First-principles data

Calculations on (OF₂)(CF₄) (Cmc2₁, no. 36) with HSE06+D3 yield a formation energy of -1.24 eV/atom. With DFT (r2SCAN), we obtain for NiP (Fm-3m) a formation energy of -0.20 eV/atom. Calculations on ThIrSb (P63mc) with DFT (r2SCAN) yield a free path beyond which half of the heat is carried at 300 K by the Boltzmann equation in r2SCAN of 18.5 nm and a share of the heat-carrying phonons' scattering that is by four-phonon collisions at 300 K by the Boltzmann equation in r2SCAN of 5.2 %. Calculations on InPb₃Bi (Cm, no. 8) with r²SCAN+rVV10 yield a net magnetic moment of 0.00 μB/atom. With r²SCAN+rVV10, we obtain for ScSnSe₃ (R-3, no. 148) a volume of 26.3 Å³/atom. With DFT (r2SCAN), we obtain for the (120) surface of ZnBeTe2 (Pna21) a surface energy of 0.33 J/m2. Calculations on Dy2Ni9Ga8 (R-3m) with r²SCAN, from the Fermi surface yield a mean plasma frequency of 3.05 eV. Calculations on Rb2MoO4 (C2/m) with DFT (r2SCAN) yield a volume of 20.2 Å³/atom. Experiment gives it a volume of 20.24 Å³/atom (diffraction).